Calculated properties

## orthorhombic ordered In$_{0.75}$Ga$_{0.25}$Se [No. 65], ε_[001] = +1.5%, uniaxial
PBEsol results
N(E) within ~0.2 eV of E$_{F}$: 0.401 states/eV per atom
strain energy E$_{s}$: 0.834 meV atom⁻¹
uniaxial normal stress (compression negative): 0.696 GPa

## Pd [Fm-3m]
r²SCAN results
N(E) within ~0.2 eV of E$_{F}$: 2.059 states/eV per atom
average v$_{F}$: 2.915 10⁵ m/s
G$_{VRH}$: 40.92 GPa
E$_{Hill}$: 114.4 GPa
elastic stiffness constant C$_{11}$: 214.1 GPa
elastic stiffness constant C$_{12}$: 171.6 GPa
experimental value: shear modulus 44 GPa (ultrasonic pulse-echo overlap), Young's modulus 124 GPa (in tension), C11 227.1 GPa (single crystal, 300 K), C12 173.5 GPa (single crystal)